r2SCAN, of the electrons alone, at long wavelengths gives CsO3Sb (R-3, No. 148) a refr. index of 1.728 and a n_max − n_min of 0.108.

r2SCAN gives Mo2Th (Fd-3m, No. 227) an average volume per atom of 20.6 A^3/atom.

r2SCAN gives TmOs3B2 (P6/mmm) a ρ_calc of 16.03 g cm⁻³, an energy relative to the most stable decomposition products of 72 meV atom⁻¹ and a D(EF) of 0.46 per eV per atom.

r2SCAN gives Bi3La3Te2 (I4/mmm, No. 139) a calculated energy band gap of 0.00 eV.

HSE06 gives potassium tetrafluoroborate (KBF4) (Cmcm, No. 63) a calculated direct band gap of 10.38 eV.

r2SCAN gives γ′-Fe3NNi an E_f of -0.05 eV atom⁻¹.

r2SCAN gives BaUO2F4 (C2/m) an average volume per atom of 16.3 A^3/atom.

r2SCAN predicts that lead hafnate (PbHfO3) (R3m, No. 160) has a calculated direct band gap of 3.51 eV. In the lab, PbHfO3 (perovskite, Pbam) shows a band gap of 3.4 eV (optical measurement).

PBEsol with the coupling to phonons predicts that CuLi3 (Pm-3m, No. 221) has an electronic heat capacity coefficient γel of 4.89 mJ/(mol K²).

r2SCAN+rVV10 predicts that ClLaTe (Pnma, No. 62) has a ρ_calc of 5.92 g cm⁻³ and a cohesive energy per atom of 5.05 eV atom⁻¹.

PBEsol predicts that WCrP2 (P63/mmc) has an E_f of -0.56 eV atom⁻¹.

r2SCAN gives rubidium dititanate (Rb2Ti2O5) (C2/m, No. 12) an E_f of -2.90 eV atom⁻¹.

rev-vdW-DF2 predicts that hydrogen cyanide (HCN) (Imm2, No. 44) has an average volume per atom of 13.3 A^3/atom.

r2SCAN gives La2O6W (Ccce, No. 68) an electronic part of the relative permittivity (εel) of 4.06, a wavenumber of the lowest optical phonon at the Γ point of 50 cm^-1, a highest Γ-point phonon frequency including LO–TO splitting of 918 cm^-1 and a mean polar phonon frequency of 136 cm^-1.

r2SCAN predicts that demicheleite-(I) (bismuth sulfoiodide) has an electronic part of the relative permittivity (εel) of 8.69.

DD-r2SCANH with spin-orbit coupling gives potassium lanthanum fluoride (KLaF4) (P4/mmm, No. 123) a calculated energy band gap of 12.19 eV.

r2SCAN, harmonic predicts that Pb2Nd2O7 (Fd-3m) (element: Nd) has a min. optical phonon freq. at Γ (DFT-r2SCAN, neg. if imag.) of 76 cm^-1, a maximum Γ-point phonon frequency ω_max (r²SCAN, no non-analytic term correction) of 623 cm^-1, a lowest cell-doubling phonon frequency (r2SCAN, negative if imaginary) of 63 cm^-1, a frequency of the most unstable phonon mode from r2SCAN (negative, or 0 if all modes are stable) of 0 cm^-1, a highest r2SCAN phonon frequency of 637 cm^-1 and a ⟨ωph⟩ (r2SCAN) of 292 cm^-1.

HSE06 predicts that BF6HSr (P2, No. 3) has a calculated direct band gap of 9.99 eV.

r2SCAN gives BrKPb2Se2 (I4/mmm, No. 139) a CBM effective mass of 0.23 m₀.

HSE06+D3 gives barium hydride (BaH2) (P6_3/mmc, No. 194) a magnetic moment per atom of 0.00 μB/atom.

r2SCAN gives magnesium silicide (Mg2Si) (Pnma, No. 62) a magnetic moment per atom of 0.00 μB/atom.

an independent-particle absorption spectrum (r2SCAN, shifted to G0W0's gap) gives Al2CaSe4 (Cccm, No. 66) a birefringence value (Δn) at λ = 230 nm of 0.382, a RI at 230 nm of 3.59 and a calculated offset of the absorption edge above Eg of 0.24 eV.

r2SCAN predicts that orthorhombic potassium aluminate has an electronic part of the relative permittivity (εel) of 2.59, a minimum optical vibrational frequency of 22 cm^-1, a highest Γ-point phonon frequency including LO–TO splitting of 932 cm^-1 and a frequency of K vibrating in phase with its periodic images of 142 cm^-1.

r2SCAN+rVV10 predicts that Cl2NbSe2 (C2/m, No. 12) has a ρ_calc of 4.57 g cm⁻³, an energy relative to the most stable decomposition products of -8 meV atom⁻¹ and a cohesive energy per atom of 4.12 eV atom⁻¹.